Simulation summary

Within DFT-HSE06, Bi1 Fe1 Mo1 O7 Y1 (Cc, no. 9) is found to have a calculated direct gap E$_{g}$^dir of 1.44 eV.
Fe13 O20 Zr2 (I$\bar{4}$, no. 82) was studied in DFT-r2SCAN, where its G equals 56 GPa and its Young's modulus equals 152 GPa.
W2FePd (P4/nmm) was studied in DFT-r2SCAN, where its volume per atom equals 14.9 A^3/atom.
Al1 Ge1 Zr6 (P$\bar{1}$, no. 2) was studied in DFT-r2SCAN, where its formation energy per atom equals -0.41 eV per atom.
Nb3C (Pmn21) was studied in DFT-r2SCAN, where its volume per atom equals 15.1 A^3/atom.
Fe2 Ga1 Mn1 O12 Y4 (P2$_{1}$/c, no. 14) was studied in DFT-r2SCAN, where its formation energy per atom equals -2.90 eV per atom.
In experiments on YVO4 (I41/amd), the volume is 13.28 Å³/atom (diffraction). Within DFT-r2SCAN, YVO4 (Pbcn) (no spin) is found to have a volume per atom of 12.2 A^3/atom.
Within r2SCAN+rVV10, Nb2 S3 (Pnnm, no. 58) (remark: the magnetic order is undecided) is found to have a net spin moment of 0.00 Bohr magnetons per atom.
Within r2SCAN+rVV10, Ac2 Ag1 As3 Ca1 (R3m, no. 160) is found to have an incompressibility of 56 GPa.
Within DFT-r2SCAN, Ge1 N4 Zr2 (I$\bar{4}$2d, no. 122) is found to have a mass per unit volume of 5.63 g/cm3 and an atomization energy per atom of 6.06 eV per atom.
Cu1 Fe3 Nb2 (P6$_{3}$/mmc, no. 194) was studied in DFT-r2SCAN, where its mass per unit volume equals 8.56 g/cm3, its atomization energy per atom equals 5.13 eV per atom and its Fermi-level density of states equals 0.834 per eV per atom.
Within r2SCAN+U, Cu5FeSc2Ga3AlO13 (P3m1) is found to have a G of 55 GPa and a Young's modulus of 150 GPa.
Within r2SCAN+U, Ni3Fe8TeO18 (P3) is found to have an incompressibility of 203 GPa.
Sr2Os2O7 (Fd-3m) was studied in DFT-r2SCAN, where its incompressibility equals 175 GPa.
Within DFT-r2SCAN, Fe2 S4 Zn1 (Pmn2$_{1}$, no. 31) is found to have a net spin moment of 0.00 Bohr magnetons per atom.
The (332) surface plane of Te4 V1 (P4/mcc, no. 124) was studied in r2SCAN+rVV10 (remark: perhaps lowered by a distortion), where its surface energy γ equals 0.35 J m⁻².
Within DFT-r2SCAN, Y2MnNi (Pmc21) (remark: not an altermagnet) is found to have a current spin polarization along the optimal direction of 0.00 %, a maximal altermagnetic spin-splitting energy of 0.00 eV and an avg. altermagnetic splitting ΔE$_{avg}$ of 0.000 eV.
Within DFT-HSE06, Nb2 S4 Ti1 (Pmma, no. 51) is found to have a calculated direct gap E$_{g}$^dir of 0.76 eV.
As measured, KCN (NaCl type, Fm-3m) has a bulk modulus of 14.3 GPa. Within DFT-r2SCAN, potassium cyanide (P4$_{1}$, no. 76) is found to have an incompressibility of 26 GPa.
Within DFT-r2SCAN, Fe2AlSe4 (P-3m1) is found to have a largest site-resolved magnetic moment of 3.35 μ_B, a μ_0M_s of 0.00 T, a spin polarization ratio at the Fermi energy (absolute value) of 0.00 % and an energy by which FM order is favored over the best competing order of -289 meV per magnetic atom.
Within DFT-r2SCAN, Co2 Fe1 La4 Ni1 Si4 (P$\bar{4}$2m, no. 111) is found to have a largest site-resolved magnetic moment of 1.55 μ_B, a μ_0M_s of 0.05 T and a spin polarization ratio at the Fermi energy (absolute value) of 54 %.
Within PBEsol+DMFT at 600 K, MnTh2N3 (Immm) is found to have a relative DMFT spectral weight of the magnetic ions at the poorer gap edge (taken as 0 for no gap or a gap set by a wide band) of 0.00 %.
Cr1 Ta1 Ti1 (C2/m, no. 12) (spin-restricted) was studied in DFT-r2SCAN, where its volume per atom equals 15.3 A^3/atom.
Fe1 Ga1 Ni1 O5 Zn1 (Pm, no. 6) was studied in r2SCAN+U, where its G equals 57 GPa and its Young's modulus equals 152 GPa.